compound & symmetry & method & remark & result & measured \\
\hline
orthorhombic InS & Pnnm & PBEsol & - & atomic volume 23.0 Å³ per atom & volume 23.29 Å³/atom (diffraction) \\
CaSO$_{2}$ & No. 41 & PBEsol & - & E$_{form}$ -1.90 eV atom⁻¹ & - \\
CuPdAs & P4/nmm & r2SCAN & - & E$_{form}$ -0.14 eV atom⁻¹ & - \\
RbCsI$_{2}$ & No. 123 & PET-MAD-S 1.6+D3(BJ) (machine-learned potential) & without LO-TO splitting & highest-frequency Γ mode without LO–TO splitting 82 cm-1 & - \\